Calculated properties

Q: What does DFT (PBEsol) give for Ta2VCo6Ni3 (R3m)?
A: The E_f is -0.29 eV/atom.

Task: estimate the DFT (PBEsol) result for a (10-10) film of CV2 (about 10 Å thick, with Ta for the outermost V).
Answer: computed band gap 0.00 eV

Task: estimate the DFT (PBE) result for a (110)-oriented surface of chalcopyrite Ga₀.₅Al₀.₅P (3.9 Å film).
Answer: electron affinity χ 3.79 eV

Task: estimate the SevenNet-0 (machine-learned potential) result for a (101̄0)-oriented surface of anti-NiAs-type niobium nitride (7.7 Å film).
Answer: E_surf 1.18 J/m^2

Task: estimate the DFT (PBE) result for Ga substituting for Hg (site 1 of 2) in Hg5In2Te8 (I-4m2) (1 in 10) (remark: doubtful: it includes the strain energy of another functional's geometry).
Answer: energy of substitution -0.03 eV

Task: estimate the DFT-LDA result for Ga₃InP₃Sb (P1, #1) (remark: doubtful: the gap is so narrow that the bands may be inverted).
Answer: hole effective mass (harmonic mean over directions) 0.090 m₀

Q: What does DFT (PBE) give for Zr substituting for Ta in TaWMoP3 (P3m1) (1 in 4)?
A: The energy of substitution is -0.70 eV.

Q: What does DFT (PBEsol) give for a (112̄0)-oriented surface of BNbSi₂ (R3m, #160) (4.7 Å film)?
A: The near-Fermi-level density of states (DOS, window half-width ≈ 0.2 eV) is 0.481 states/eV per atom.

Task: estimate the vdW-DF result for the chromium tantalum sulfide CrTaS₄ (P6̄m2, #187).
Answer: near-Fermi-level density of states (DOS, window half-width ≈ 0.4 eV) 0.438 states/eV per atom

Task: estimate the r2SCAN meta-GGA result for the (110) surface of zinc-blende AlAs (F-43m) (6.1 Å film).
Answer: computed E_g (direct) 0.834 eV
When bulk AlAs (zincblende, F-43m) is measured, the smallest direct gap is 3.02 eV (300 K, earlier measurement quoted from literature).

Task: estimate the HSE06 hybrid DFT result for the (110) surface of cubic SrF2 (Fm-3m) (14.3 Å film).
Answer: electron affinity χ 0.91 eV

Task: estimate the DFT-LDA result for a sheet of As4S3Se3 (Cm) (1 layer).
Answer: computed band gap 0.79 eV
In the lab, bulk As4S3Se3 (amorphous) shows an optical gap of 2.0 eV.

Task: estimate the PBE+D3(BJ) result for GeSb₄SnTe₈ (Cm, #8).
Answer: V/N 31.0 Å3/atom

Task: estimate the DFT (PBE) result for the scandium copper phosphide ScCuP₂ (P4/nmm, #129).
Answer: near-Fermi-level density of states (DOS, window half-width ≈ 0.2 eV) 0.212 states/eV per atom

Q: What does DFT (PBEsol) give for a (101̄0)-oriented surface of titanium chromium aluminum carbide TiCrAlC (P3̄m1, #164) (5.1 Å film) (remark: doubtful: it includes the strain energy of another functional's geometry)?
A: The E_surf is 2.84 J/m^2.

Q: What does r2SCAN+rVV10 give for the (110) surface of WCoCuAl (P4mm) (5.9 Å film)?
A: The near-Fermi-level density of states (DOS, window half-width ≈ 0.2 eV) is 0.607 states/eV per atom, the spin polarization around the Fermi energy is -25.53 % and the largest single-site spin moment (m_max) is 1.430 Bohr magnetons.

Q: What does r2SCAN meta-GGA give for a neutral Va_Ti center (14-fold site) in omega-titanium (36-atom cell, from the pure elements)?
A: The defect formation enthalpy ΔH_f is 3.65 eV.

Task: estimate the DFT-LDA result for the (11-20) surface of CdZnSe2 (P3m1) (6.1 Å film).
Answer: electron affinity χ 4.14 eV

Q: What does DFT (PBE) give for intermetallic Nb₃MoCo₈ (P4̄m2, #115)?
A: The D_calc is 9.313 g/cm³, the mean nearest-neighbour (NN) spacing is 2.486 angstrom, the cell length a is 4.743 angstrom, the lattice parameter c is 6.707 angstrom, the mean separation ⟨d⟩ between niobium and its 16 closest neighbors is 2.817 angstrom and the mean separation ⟨d⟩ between molybdenum and its 16 closest neighbors is 2.798 angstrom.

Q: What does DFT-LDA give for a (001)-oriented surface of MnP-type nickel monosilicide (5.5 Å film)?
A: The mean nearest-neighbour (NN) spacing is 2.210 angstrom, the height difference between the highest and lowest nuclei in the film is 3.859 angstrom and the minimum atomic pair distance r_min is 2.188 angstrom.

Task: estimate the DFT (PBE) result for a Fe_Cu center in fcc copper (1 in 27).
Answer: spin polarization around the Fermi energy -28.30 %, total spin magnetic moment of the cell 3.118 Bohr magnetons and largest single-site spin moment (m_max) 2.645 Bohr magnetons

Task: estimate the r2SCAN meta-GGA result for a Bi_Sn center in NaCl-type tin antimonide (1 in 16).
Answer: cell length a 6.155 angstrom, doped-site bond distance d_avg, averaged over the 6 nearest neighbours 3.128 angstrom and relative change in mean atomic volume 0.834 %

Q: What does MACE-MPA-0 (machine-learned potential) give for intermetallic VW₂ (Fmmm, #69)?
A: The V/N is 15.4 Å3/atom.

Q: What does DFT (PBE) give for the (001) surface of ZrTiO4 (I41/a) (10.4 Å film)?
A: The computed band gap is 3.05 eV.
In experiments on bulk ZrTiO4 (alloy, Pbcn), the band gap is 3.65 eV (diffuse reflectance at room temperature).